Computed values

compound  symmetry  system  functional  remark  result  experiment
NaTaO3  Cmmm  -  HSE  -  density 6.521 g/cm³; mean distance to the nearest neighbour 2.075 Å; lattice constant a 5.682 Å; lattice constant b 11.54 Å; lattice constant c 3.912 Å; mean distance from the Na site to its 12 nearest neighbours 2.856 Å  NaTaO3 (perovskite type, Pnma): density = 7.119 g/cm³ (X-ray cell volume)
3R-WS2  R3m  at 1 GPa  HSEsol  -  calculated band gap 1.45 eV  WS2 (3R, R3m) at ambient pressure: optical gap = 2.07 eV
Cu2SiO4  #122  -  PET-OMat-S (machine-learned potential)  -  lowest optical phonon at the zone centre (negative if imaginary) 67.90 cm⁻¹  -
NiCeO3  #167  -  GGA-PBEsol  -  density 7.627 g/cm³; mean distance to the nearest neighbour 2.007 Å; lattice constant a 5.444 Å; lattice constant c 12.56 Å; mean distance from Ce to its 9 nearest neighbours 2.523 Å  -
InGeTe2  R-3m  -1% uniaxial strain along [1-100]  DFT-LDA  without LO-TO splitting  top optical phonon 150 cm⁻¹  -
GaAl3P2Bi2  R3m  -0.75% biaxial strain in the (0001) plane  HSE03  -  volume 25.6 Å³ per atom  -
CuRb5Sb2  #166  -  r²SCAN+D3(BJ)  -  hole mass (harmonic mean over directions) 1.236 m_e  -
Ta2SnS4Se2  #12  -  r²SCAN  -  density of states within about 0.2 eV of the Fermi level 0.168 states/eV per atom  -
GaSc2Y2N5  #71  -  GGA-PBEsol  doubtful  mean electronic relative permittivity 11.29; long-wavelength refractive index (mean over directions) 3.360  -
CaAuHg3  I4mm  -  r²SCAN  -  energy of formation -0.34 eV per atom  -
IrLiK2Br6  #164  -  HSE  -  calculated smallest direct gap 3.083 eV  -
Sc2MoO6  I-42m  -  HSE  -  calculated band gap 4.67 eV  -
TiSrP2O8  #147  -  HISS+SOC  without LO-TO splitting  top optical phonon 1262 cm⁻¹  -
ZnCu2Zr  #225  -  GGA-PBEsol  -  elastic constant C44 64.57 GPa; Poisson's ratio (Hill average) 0.350; longitudinal speed of sound in a polycrystal 4.946 km/s; transverse speed of sound in a polycrystal 2.377 km/s; elastic Debye temperature 327.1 K  -
ZrSc2Al2  #139  -  r²SCAN  -  density 3.801 g/cm³; mean distance to the nearest neighbour 2.926 Å; lattice constant a 3.195 Å; lattice constant c 20.12 Å; mean distance from the Al site to its 12 nearest neighbours 2.971 Å  -
TiCaSb2  #160  -  LAK  -  density of states within about 0.2 eV of the Fermi level 0.364 states/eV per atom; mean Fermi velocity 4.208 10⁵ m/s  -
SnAl2Se  #122  (110) in-plane biaxial strain of +2%  M08-SO  -  calculated smallest direct gap 3.226 eV  -
δ′-dititanium nitride  #141  -  SOGGA11  -  density of states within about 0.2 eV of the Fermi level 0.432 states/eV per atom  -
Zn5MgO6  #164  ε_[0001] = +1%, uniaxial  r²SCAN  -  energy relative to the unstrained cell 0.792 meV/atom; uniaxial stress, positive in tension 2.646 GPa  -
Ga4PAsSb2  #160  under 4.5 GPa  r²SCAN+rVV10  -  density of states within about 0.2 eV of the Fermi level 0.015 states/eV per atom  -
4H-zinc monosulfide  -  ε_[0001] = +1.6%, uniaxial  GGA-PBEsol  -  calculated smallest direct gap 2.030 eV  unstrained ZnS (4H, P63mc): band gap = 3.85 eV
GaAlN2  Pmmn  -3% biaxial strain in the (100) plane, other dimensions held  HSE  -  calculated band gap 3.93 eV  -
wurtz-stannite ZnAg2SiS4  -  (001) in-plane biaxial strain of -2%  r²SCAN+D4  -  calculated band gap 1.88 eV  unstrained ZnAg2SiS4 (Pc): optical gap = 3.28 eV
wurtzite aluminium nitride  -  applied [0001]–[11-20] shear of +1.12%  HSE  -  calculated smallest direct gap 5.609 eV  unstrained AlN (wurtzite, P63mc): band gap = 6.2 eV (300 K, direct)
W  Im-3m  +2.25% uniaxial strain along [110]  spline MEAM (force field)  -  volume 16.4 Å³ per atom  unstrained W (Im-3m): volume = 15.85 Å³/atom (diffraction)
Sn2Mg2Se3Te  #8  (100) in-plane biaxial strain of -1%  r²SCAN  -  energy relative to the unstrained cell 1.160 meV/atom; mean in-plane stress, positive in tension -0.730 GPa  -
Al2CaTe4  #97  -  B1WC  -  calculated band gap 2.20 eV  -
Pt3Nb  #69  -  PET-MAD-S 1.6 (machine-learned potential)  -  highest zone-centre vibration of the computed cell 181.2 cm⁻¹  -
ZnAt2  #164  -  DFT-LDA  -  energy of formation -0.44 eV per atom  -
TiCuCoAl  F-43m  on the lattice of TiIrCoAl  r²SCAN  -  net moment 0.32 μB per atom  -
Na2Hf2O5  C2/m  +1.5% uniaxial strain along [100]  HSE  -  calculated smallest direct gap 5.057 eV  -
Mg2Zn2S3Te  Cmmm  -  r²SCAN  without LO-TO splitting  top optical phonon 294 cm⁻¹  -